First-principles data

TiZr (space group Pmmn), (100) surface, 7.6 Å film by PBEsol => work function 3.2 eV
Zr2SO3 (space group Pmn21) by r2SCAN => hole mass (harmonic mean over directions) 1.281 m_e
cobalt nickel silicide CoNi₂Si₆ (space group No. 71), (100)-oriented surface, film 5.7 angstroms in thickness by PBE => mean distance to the nearest neighbour 2.318 Å, distance between the film's outermost nuclei 3.882 Å, shortest distance between two atoms 2.283 Å
chalcopyrite BeSnP₂(110), film 9.5 angstroms in thickness by HSE06@PBE => computed smallest direct gap 1.370 eV
germanium(II) telluride (space group No. 8), neutral vacancy on the tellurium sublattice (V_Te), biaxial ε_∥ = -1.6% on (10-10), 32 atoms/cell by LDA => computed gap between filled and empty levels 0.171 eV
Co-Ag-Al compound CoAgAl₂ (space group No. 123) by PBEsol => density of states within about 0.4 eV of the Fermi level 0.377 states/eV per atom, spin polarisation near the Fermi level 2.79 %, largest spin moment on one atom 0.521 μB
magnesium cadmium zinc sulfide MgCdZn₂S₄ (space group No. 160), gallium substitutional on zinc (Ga_Zn) (site 2 of 2), 1 out of 8 by PBE (remark: doubtful) => substitution energy 1.3 eV
ordered HfSi₀.₅Ge₀.₅ (space group No. 47) by PBEsol => volume 18 Å³ per atom
FePt2Co (space group P4/mmm), Ga substituting for Fe, 1 in 8 by PBEsol => substitution energy -0.8 eV
thenardite (disodium sulfate) (space group No. 70) by MACE-MPA-0 (machine-learned potential) => volume 13 Å³ per atom [expt.: volume 12.67 Å³/atom (diffraction)]
graphite (C) (space group P63/mmc), sheet, 3 layers by rev-vdW-DF2 => cleavage energy 0.4 J/m²
gamma-zirconium monohydride(101) (space group No. 131), film 10.9 angstroms in thickness by PBE => distance between the film's outermost nuclei 9.796 Å, shortest distance between two atoms 1.996 Å
calcium lead molybdenum oxide CaPbMo₂O₈ (space group No. 82) by SCAN (remark: doubtful: it includes the strain energy of another functional's geometry) => energy of formation -2.4 eV per atom
PtPdGeSi (space group No. 11), copper substitutional on platinum (Cu_Pt), 25% Cu doping by PBEsol => density of states within about 0.4 eV of the Fermi level 0.302 states/eV per atom
dibismuth tritelluride (space group No. 166), sheet, layer count 1 by r2SCAN+D4 => ionization potential 5.6 eV [expt.: Bi2Te3 (R-3m): ionisation energy 5.3 eV (photoemission threshold)]
GaAlSbP (space group No. 8) by PBE+D3(BJ) (remark: doubtful: it includes the strain energy of another functional's geometry) => energy of formation -0.2 eV per atom
C54 titanium disilicide by PBE => lattice constant a 4.807 Å, lattice constant b 8.268 Å, lattice constant c 8.557 Å, density 4.064 g/cm³, mean distance to the nearest neighbour 2.541 Å, shortest distance between two atoms 2.533 Å [expt.: a = 4.8, b = 8.27, c = 8.55 Å (quoted from Rosenkranz and Frommeyer, on the paper's own axes), density 4.04 g/cm³ (C54)]
magnesium cadmium telluride MgCd₂Te₃ (space group No. 156), antimony substitutional on tellurium (Sb_Te) (next to 4 Cd), 1 out of 12 by PBE => lattice constant a 4.633 Å, lattice constant c 11.48 Å, mean distance from the doped site to its 4 nearest neighbours 2.816 Å, change in volume per atom -0.217 %
ordered Mg₀.₅Cd₀.₅F₂(100) (space group No. 65), film 3.5 angstroms in thickness by LDA (remark: doubtful: it includes the strain energy of another functional's geometry) => surface energy 1.0 J/m²
Ga₂AlSbAs₂ (space group No. 156) by PBEsol => volume 25 Å³ per atom
In3Ga2P3As2 (space group R3m) by MACE-MPA-0 (machine-learned potential) => shear modulus (Hill average) 28.26 GPa, Young's modulus (Hill average) 74.05 GPa, elastic constant C11 110.7 GPa, elastic constant C12 45.82 GPa, elastic constant C13 37.23 GPa, elastic constant C33 122.8 GPa
Hf₂SnS₂Se₄ (space group No. 8) by r2SCAN+rVV10 => hole mass (harmonic mean over directions) 0.449 m_e
Co (space group Fm-3m), (110) surface, 16.2 Å film by PBE => computed band gap 0.0 eV [expt.: bulk Co (A1, Fm-3m): band gap 0 eV (metallic, no gap)]
barium titanium platinum oxide Ba₄Ti₂PtO₁₀ (space group No. 64), potassium substitutional on barium (K_Ba) (9-fold site), 1 out of 8 by PBE0 (remark: doubtful) => net spin moment of the cell 0.000 μB, largest spin moment on one atom 0.168 μB